Calculated properties

Task: estimate the PBE+U result for Eu4Rh3Ga16 (#123).
Answer: average volume per atom 19.6 Å³ per atom

Task: estimate the SevenNet-l3i5 (machine-learned potential) result for Ru3Sb (#221).
Answer: average volume per atom 15.2 Å³ per atom

Q: What does DFT-PBE give for CdSc2SnO6 (#187) (under an applied pressure of 9 GPa)?
A: The average volume per atom is 12.7 Å³ per atom.

Task: estimate the MACE-MPA-0 (machine-learned potential) result for B2 MgAg (under an applied pressure of 4 GPa).
Answer: average volume per atom 17.4 Å³ per atom
In the lab, MgAg (Pm-3m) at ambient pressure shows a volume of 17.64 Å³/atom (diffraction).

Q: What does PBE+D3(BJ) give for delta-gallium monoselenide (#186) ((0001) plane strained biaxially by -2.4%)?
A: The average volume per atom is 23.6 Å³ per atom.
In the lab, unstrained GaSe (P63mc) shows a volume of 24.41 Å³/atom (diffraction).

Task: estimate the PBE+D3(BJ) result for TiMoSe2Te2 (#6) (under an applied pressure of 1.5 GPa).
Answer: average volume per atom 21.7 Å³ per atom

Q: What does PBE+U give for Rb3Fe2F9 (P63/mmc)?
A: The average volume per atom is 17.5 Å³ per atom.

Q: What does PET-OMat-S (machine-learned potential) give for cubic perovskite strontium titanium trioxide (ε_[001] = -1.5%, uniaxial)?
A: The average volume per atom is 12.2 Å³ per atom.
Experiment gives unstrained SrTiO3 (Pm-3m) a volume of 11.91 Å³/atom (diffraction).

Task: estimate the PBE+D3(BJ) result for GeCrTe3 (#148) ((0001) plane strained biaxially by -1%).
Answer: average volume per atom 26.3 Å³ per atom
Experiment gives unstrained GeCrTe3 (R-3) a volume of 27.36 Å³/atom (270 K, diffraction).

Q: What does DFT (LDA) give for Cu2IrGa (#225) (under an applied pressure of 10 GPa)?
A: The average volume per atom is 12.0 Å³ per atom.

Q: What does spline MEAM (force field) give for open-framework elemental silicon (Si24) ((001) plane strained biaxially by -1.5%)?
A: The average volume per atom is 20.7 Å³ per atom.
Experiment gives unstrained Si (Fd-3m) a volume of 20.02 Å³/atom (300 K, diffraction).

Q: What does MACE-MPA-0 (machine-learned potential) give for HfTi4Al2N7 (#160)?
A: The average volume per atom is 9.7 Å³ per atom.

Q: What does DFT-PBEsol give for TaP4 (P4/mmm)?
A: The average volume per atom is 16.3 Å³ per atom.

Task: estimate the PBE+D3 result for Ag2CuSn (#25) ((010) plane strained biaxially by +3%).
Answer: average volume per atom 18.0 Å³ per atom

Q: What does PBE+D3(BJ) give for VSnS4 (P2/m) (+1.5% biaxial strain in the (100) plane)?
A: The average volume per atom is 19.8 Å³ per atom.

Task: estimate the DFT-PBE result for SiSb2O7 (P63/m).
Answer: average volume per atom 15.2 Å³ per atom

Task: estimate the DFT-PBEsol result for MoW2O9 (#65).
Answer: average volume per atom 14.9 Å³ per atom

Task: estimate the SevenNet-l3i5 (machine-learned potential) result for ZnMn2Se4 (Fd-3m) (+1.5% uniaxial strain along [001]).
Answer: average volume per atom 21.9 Å³ per atom

Task: estimate the DFT-PBEsol result for Cu6Al5 (#15) ((001) plane strained biaxially by +3%).
Answer: average volume per atom 14.5 Å³ per atom

Q: What does GFN1-xTB (tight binding) give for W2Mo2SSe7 (Cm) (+1.5% biaxial strain in the (100) plane)?
A: The average volume per atom is 19.5 Å³ per atom.

Q: What does PET-MAD-S 1.6+D3(BJ) (machine-learned potential) give for ordered Ga0.75Al0.25Sb (#25) (ε_[010] = +1.5%, uniaxial)?
A: The average volume per atom is 28.8 Å³ per atom.

Task: estimate the CHGNet 0.3.0 (machine-learned potential) result for Sr2LaTaO6 (#123).
Answer: average volume per atom 16.3 Å³ per atom

Q: What does SevenNet-l3i5 (machine-learned potential) give for Cu3Au-type HfRh3 ((001) plane strained biaxially by -1.2%)?
A: The average volume per atom is 15.3 Å³ per atom.
Experimentally, unstrained HfRh3 (Pm-3m) has a volume of 14.96 Å³/atom (diffraction).

Q: What does DFT-PBEsol give for BiSb3SeTe5 (#44) ((001) plane strained biaxially by -0.75%)?
A: The average volume per atom is 30.0 Å³ per atom.

Q: What does GFN1-xTB (tight binding) give for 14H-carborundum ((10-10) plane strained biaxially by -1.5%)?
A: The average volume per atom is 11.0 Å³ per atom.
In experiments on unstrained SiC (P3m1), the volume is 10.35 Å³/atom (diffraction).

Q: What does rev-vdW-DF2 give for TaMo2ReS8 (P2/m) (at 1.5 GPa)?
A: The average volume per atom is 17.3 Å³ per atom.

Q: What does GFN1-xTB (tight binding) give for In6ScBN8 (#111)?
A: The average volume per atom is 14.0 Å³ per atom.

Q: What does DFT-PBE give for Ag6GaBi (#25)?
A: The average volume per atom is 19.8 Å³ per atom.

Task: estimate the DFT-PBE result for Ta5NbN6 (#8) (ε_[010] = -3%, uniaxial).
Answer: average volume per atom 11.4 Å³ per atom

Task: estimate the PET-MAD-S 1.6 (machine-learned potential) result for ZrNb5N6 (#65) (under an applied pressure of 9 GPa).
Answer: average volume per atom 10.7 Å³ per atom

Q: What does DFT-r2SCAN give for ordered Hg0.5Mg0.5Se (#156) (ordered, space group P3m1, 12% unlike pairs)?
A: The average volume per atom is 27.9 Å³ per atom.

Task: estimate the SevenNet-0 (machine-learned potential) result for HfSiC2 (#186) ((0001) plane strained biaxially by -0.8%).
Answer: average volume per atom 12.7 Å³ per atom